Computed values

formula, space group, system, theory, computed band gap [eV], observed
Sc6RuP2, "P-62m, #189", -, HSEsol+SOC, 0.0, -
Y2IrNi, "P21/m, #11", -, HSE06, 0.0, -
Pt2Ni3, Pm, -, HISS, 0.0, -
In3GaP4 (100), "I-42m, #121", thickness t = 8.7 Å, LDA, 0.9, "In0.75Ga0.25P (P63mc): band gap 1.6 eV (nanostructure, 10 K, photoluminescence assigned to band-to-band emission)"
Sc4ZrCu5, "P4/mmm, #123", -, r2SCAN+rVV10, 0.0, -
Cs2SrZn2S4 (010), "C2/m, #12", thickness t = 8.1 Å, HSE06, 2.6, -
RbGaPH (11-20), "P3m1, #156", thickness t = 3.9 Å, PBEsol, 2.0, -
Ag4CuZn5 (110), "P4/mmm, #123", thickness t = 8.3 Å, PBEsol, 0.0, -